According to DFT (r2SCAN), tetragonal Zr2Cd (#139) has a volume of 22 Å3/atom.

In the lab, Cu7PSe6 (Pna21) shows a volume of 18.37 Å³/atom (diffraction). According to DFT (r2SCAN), Cu7PSe6 (P213) has a volume of 18 Å3/atom.

At the DFT (r2SCAN) level, hexagonal SrAlSi (#187) shows a volume of 25 Å3/atom.

According to r2SCAN+rVV10, Rb3Ru2Br9 (P63/mmc) has a volume of 30 Å3/atom.

At the DFT (r2SCAN) level, Pd9Cu2Bi (P4/mmm) shows a volume of 15 Å3/atom.

According to r2SCAN+rVV10, orthorhombic KAgUS3 (#63) has a volume of 25 Å3/atom.

According to DFT (r2SCAN), orthorhombic Ti3Al5 (#65) has a volume of 16 Å3/atom.

At the DFT (r2SCAN) level, hexagonal Na6HgO4 (#186) shows a volume of 15 Å3/atom.

According to r2SCAN+rVV10, trigonal BaYb2I6 (#162) has a volume of 44 Å3/atom.

At the DFT (r2SCAN) level, cubic ZrCoRuAl (#216) shows a volume of 15 Å3/atom.

In experiments on C9H6O3W (P21/m), the volume is 11.76 Å³/atom (208 K, diffraction). At the r2SCAN+rVV10 level, C9H6O3W (P21/m) shows a volume of 11 Å3/atom.

At the DFT (r2SCAN) level, tetragonal La2Pd3P4 (#115) shows a volume of 19 Å3/atom.